compound; symmetry; case; theory; remark; result; measured
molybdenum selenide Mo3Se4; R-3, #148; calculated at 300 K; r2SCAN; "metallic, and in good metals electrons carry most of the heat; the lattice part leaves out scattering by electrons, so may be too high"; "lattice thermal conductivity 3.6 W/(m K); isotopically pure lattice thermal conductivity 3.6 W/(m K); lattice thermal conductivity in 100 nm grains 2.1 W/(m K); lattice thermal diffusivity 2.1 mm²/s; isochoric heat capacity 1.75 MJ/(m³ K); heat capacity weighted anharmonic linewidth percent of frequency 1.8"; -
Cs2Cr2USe6; C2/m; at 300 K; r2SCAN+rVV10; -; "lattice thermal conductivity 1.4 W/(m K); isotopically pure lattice thermal conductivity 1.4 W/(m K); lattice thermal conductivity in 100 nm grains 1.0 W/(m K); lattice thermal diffusivity 1.0 mm²/s; isochoric heat capacity 1.35 MJ/(m³ K); heat capacity weighted anharmonic linewidth percent of frequency 1.8"; -
magnesium nickel oxide Mg2NiO4; Imma, #74; calculated at 300 K; r2SCAN+U; -; "lattice thermal conductivity 31 W/(m K); isotopically pure lattice thermal conductivity 32 W/(m K); lattice thermal conductivity in 100 nm grains 16 W/(m K); lattice thermal diffusivity 11 mm²/s; isochoric heat capacity 2.90 MJ/(m³ K); heat capacity weighted anharmonic linewidth percent of frequency 0.66"; -
VO(PO4); P4/n; at 600 K; r2SCAN+rVV10; -; "lattice thermal conductivity (a) 6.6 W/(m K); lattice thermal conductivity (b) 6.6 W/(m K); lattice thermal conductivity (c) 1.5 W/(m K)"; -
hafnium zirconium sulfide HfZrS6; Pm, #6; calculated at 600 K; r2SCAN+rVV10; -; "lattice thermal conductivity (a) 4.7 W/(m K); lattice thermal conductivity (b) 10 W/(m K); lattice thermal conductivity (c) 0.89 W/(m K)"; -
PrPO4; P21/c; at 300 K; r2SCAN; -; "lattice thermal conductivity (a) 4.5 W/(m K); lattice thermal conductivity (b) 3.6 W/(m K); lattice thermal conductivity (c) 4.0 W/(m K)"; thermal conductivity 3.4 W/(m K) (polycrystal, 323 K)
rubidium titanium phosphide Rb2TiP2; Ibam, #72; calculated at 300 K; r2SCAN+rVV10; -; "lattice thermal conductivity 2.0 W/(m K); isotopically pure lattice thermal conductivity 2.0 W/(m K); lattice thermal conductivity in 100 nm grains 1.7 W/(m K); lattice thermal diffusivity 1.6 mm²/s; isochoric heat capacity 1.23 MJ/(m³ K); heat capacity weighted anharmonic linewidth percent of frequency 3.1"; -
AlFeO5P; P2_1/c, #14; calculated at 600 K; r2SCAN+U; -; "lattice thermal conductivity (a) 3.0 W/(m K); lattice thermal conductivity (b) 3.4 W/(m K); lattice thermal conductivity (c) 3.2 W/(m K)"; -
Cu2GeHgS2Se2; C2, #5; calculated at 300 K; r2SCAN; -; "lattice thermal conductivity (a) 1.4 W/(m K); lattice thermal conductivity (b) 1.4 W/(m K); lattice thermal conductivity (c) 1.6 W/(m K)"; -
α-INTi; -; calculated at 600 K; r2SCAN+rVV10; -; "lattice thermal conductivity (a) 6.3 W/(m K); lattice thermal conductivity (b) 6.6 W/(m K); lattice thermal conductivity (c) 0.74 W/(m K)"; -
Ba3Ca3As4P2; P-62m; at 300 K; r2SCAN+rVV10; -; "lattice thermal conductivity (a) 1.6 W/(m K); lattice thermal conductivity (b) 1.6 W/(m K); lattice thermal conductivity (c) 1.4 W/(m K)"; -
AuLaOS; Cmme, #67; calculated at 300 K; r2SCAN; -; "lattice thermal conductivity (a) 4.5 W/(m K); lattice thermal conductivity (b) 5.8 W/(m K); lattice thermal conductivity (c) 1.9 W/(m K)"; -
Cl2H12Sr7; P-6, #174; calculated at 300 K; r2SCAN; -; "lattice thermal conductivity 5.5 W/(m K); isotopically pure lattice thermal conductivity 5.6 W/(m K); lattice thermal conductivity in 100 nm grains 3.8 W/(m K); lattice thermal diffusivity 3.5 mm²/s; isochoric heat capacity 1.54 MJ/(m³ K); heat capacity weighted anharmonic linewidth percent of frequency 2.5"; -
CuGe4O12Tb2; P-1, #2; calculated at 300 K; r2SCAN; -; "lattice thermal conductivity (a) 3.8 W/(m K); lattice thermal conductivity (b) 4.1 W/(m K); lattice thermal conductivity (c) 3.8 W/(m K)"; -
FeO6SbV; P4_2nm, #102; calculated at 600 K; r2SCAN+U; -; "lattice thermal conductivity 6.6 W/(m K); isotopically pure lattice thermal conductivity 6.6 W/(m K); lattice thermal conductivity in 100 nm grains 5.1 W/(m K); lattice thermal diffusivity 1.9 mm²/s; isochoric heat capacity 3.56 MJ/(m³ K); heat capacity weighted anharmonic linewidth percent of frequency 3.6"; -
Ca2Ti3O8; C2/m; at 300 K; r2SCAN; -; "lattice thermal conductivity (a) 2.9 W/(m K); lattice thermal conductivity (b) 3.0 W/(m K); lattice thermal conductivity (c) 3.6 W/(m K)"; -